| Compound | Space group | System | Method | Remark | Volume [Å3/atom] | measured |
|---|---|---|---|---|---|---|
| CH4N2Se | Pmc21 | at 2 GPa | rVV10 | - | 10.4 | - |
| C12H12N2Te2 | P-1 | at 1 GPa | rVV10 | - | 10.6 | C12H12N2Te2 (P-1) at ambient pressure: volume = 11.63 Å³/atom (93 K, diffraction) |
| VFe2Pd6 | Fmmm | -3% uniaxial strain along [001] | PBEsol | doubtful | 13.6 | - |
| Mn3Sn | P63/mmc | - | LDA | - | 12.8 | - |